First-principles data

BaCdAs2O7 (space group P-1), under biaxial strain of -1.5% in the (001) plane by PBEsol -> distance from arsenic to the furthest atom in its first coordination sphere 1.798 Å, perpendicular strain ε⊥ along the (001) normal 1.468 %
cuprite-type Ag2O, under biaxial strain of -1.5% in the (001) plane by HSE06 -> calculated band gap Eg 1.20 eV; vs measured: unstrained Ag2O (Pn-3m): band gap 1.4 eV
hcp Cu by PBEsol -> a-axis lattice constant 2.525 Å, c lattice constant 4.117 Å, ρ 9.283 g/cm³, average nearest-neighbor distance ⟨dNN⟩ 2.523 Å; vs measured: Cu (Fm-3m): density 8940 kg/m³ (annealed)
B1 LiCl, under biaxial strain of +2% in the (111) plane by GW (G0W0@LDA) -> calculated lowest direct band-gap energy E_dir 8.922 eV; vs measured: unstrained LiCl (Fm-3m): band gap 9.4 eV
Fe3Co2Ni (space group P-3m1) by PBE -> magnetic moment 2.09 Bohr magnetons per atom
1T-TiTe2, +1.2% [1-100] uniaxial strain by PBE+D3(BJ) -> electronic density of states near the Fermi level (within about 0.2 eV) 0.474 states/eV per atom, mean magnitude of the group velocity on the Fermi surface 4.473 10⁵ m/s, strain energy 0.828 meV per atom, uniaxial normal stress (compression negative) 0.903 GPa
Bi5SbSe2Te7 (space group P3m1), under biaxial strain of -0.5% in the (0001) plane by r²SCAN+D3(BJ) -> mean atomic volume 33.0 Å^3/atom
PbGeO2, free-standing 2D crystal by PBE -> E_vac − E_CBM 2.20 eV